First-principles data

β-Si3N4 [P63/m] | PET-OMat-S (machine-learned potential) | compression modulus: 231 GPa [measured: bulk modulus 236 GPa (β)]
PbVO₂Se [#123] | SevenNet-l3i5 (machine-learned potential) | C44: 16.92 GPa
moissanite-6H (SiC), input structure in space group P63mc | r2SCAN+D4 | calculated bandgap energy: 2.4 eV [measured: band gap 3.03 eV (6H, 0 K, indirect)]
Cu2NiO3 [P42/mmc], +2.4% uniaxial strain along [110] | PBE | mean strain normal to the load axis: -1.022 %
InGaAlSb3 [P3m1] | PBEsol | V/N: 31 Å³ per atom
beta-CoAl | PBE | V/N: 12 Å³ per atom
FePt₂Ni [#123] | WC | net spin moment: 1.2 μB/atom
ordered HgSe₀.₅Te₀.₅ [#156] | PBEsol0 (remark: doubtful: the k-mesh, or the interpolation on it, may be too coarse) | calculated bandgap energy: 0.6 eV
BaPbSn₂O₆ [#38], -4.5% (100) biaxial strain, out-of-plane dimension fixed | r2SCAN | elastic strain energy: 78.43 meV atom⁻¹ | mean in-plane normal stress in the tension-positive convention: -22.23 GPa
B3N2Sb [P-6m2] | r2SCAN+rVV10 (remark: doubtful: two programs disagree under rev-vdW-DF2) | lattice parameter c: 20.42 angstrom
K2Sn2H5Br [P4/mmm], at 1 GPa | PBE | V/N: 21 Å³ per atom
TiMoAlC [#164], +2% isotropic strain within the (0001) plane | PET-OMat-S (machine-learned potential) | elastic strain energy: 10.66 meV atom⁻¹ | mean in-plane normal stress in the tension-positive convention: 6.105 GPa
ordered Sc₀.₇₅Al₀.₂₅N [#215] | WC | directionally averaged hole effective mass (harmonic mean): 1.911 m0
rutile SnO2 [P42/mnm], +0.75% uniaxial strain along [100] | SevenNet-l3i5 (machine-learned potential) | frequency of the lowest Γ-point optical mode (negative values denote imaginary frequencies): 113.8 cm^-1
ordered Ge₀.₁₂₅Si₀.₈₇₅ [#215], -0.75% isotropic strain within the (001) plane | GFN1-xTB (tight binding) | V/N: 22 Å³ per atom
Zr₂NbO₆ [#164] | PBE | V/N: 11 Å³ per atom
TaNbCN [R3m] | PET-OMat-S (machine-learned potential) | heat of formation: -0.8 eV per atom
NbV₃O₈ [#12] | LDA | net spin moment: 0.3 μB/atom
VI₂ [#164] | HSEsol | largest on-site spin moment: 2.686 μ_B
2H delafossite CuGaO₂, +1% isotropic strain within the (0001) plane | PBEsol | electron effective mass: 0.47 m0
CaGa₂ [#194], -1% isotropic strain within the (0001) plane | PBEsol | frequency of the lowest Γ-point optical mode (negative values denote imaginary frequencies): 107.9 cm^-1
CaZrPd₂Pb [#65], at 2 GPa | PW91 (remark: doubtful: the k-mesh, or the interpolation on it, may be too coarse) | average DOS within approximately ±0.2 eV of the Fermi level: 0.503 states/eV per atom
ordered Ba₀.₅Sr₀.₅HfO₃ [#123], uniaxial [110] strain of +2%, laterally clamped | RPBE (remark: doubtful) | directionally averaged hole effective mass (harmonic mean): 1.326 m0
Ag₂Ga₃ [#164] | PBE | D_calc: 7.191 g/cc | mean nearest-neighbor separation: 2.704 angstrom | a-axis lattice constant: 4.469 angstrom | lattice parameter c: 5.673 angstrom | ⟨dNN⟩ (Ag site, 11-fold coordination): 2.897 angstrom
Cs₂PbSnI₆ [#26], +1.5% (001) biaxial strain, out-of-plane dimension fixed | HSE06@PBE | calculated minimum direct energy gap: 2.800 eV [measured: Cs2PbSnI6 (alloy, Pnma): band gap 1.35 eV (film, optical absorption onset)]
HfCoSi [#216] | PBEsol | D_calc: 9.428 g/cc | mean nearest-neighbor separation: 2.476 angstrom | a-axis lattice constant: 5.719 angstrom | ⟨dNN⟩ (Hf site, 4-fold coordination): 2.476 angstrom
Fe2RuPd2Ni3 [Pmm2], -0.75% biaxial strain in the (010) plane | PBE | average DOS within approximately ±0.2 eV of the Fermi level: 1.077 states/eV per atom | spin polarization near the Fermi level: -9.62 % | largest on-site spin moment: 3.032 μ_B | elastic strain energy: 1.319 meV atom⁻¹ | mean in-plane normal stress in the tension-positive convention: -1.979 GPa
PdCuIn [P3m1] | PET-OMat-S (machine-learned potential) | V/N: 16 Å³ per atom
GaAl₅P₃As₃ [#156], +2% isotropic strain within the (0001) plane | LDA | electron effective mass: 0.15 m0
Sc3InN4 [C2/m], +1.6% biaxial strain in the (100) plane, other dimensions held | PBE | electron effective mass: 0.48 m0
CoCu2 [I4/mmm], -1% biaxial strain in the (110) plane | MACE-MPA-0 (machine-learned potential) | V/N: 12 Å³ per atom
BeZn3Te4 [Cm], Cm order with 46% unlike pairs | PBE | energy per atom referenced to the Cm-ordered phase with 42% unlike pairs: -3.629 meV atom⁻¹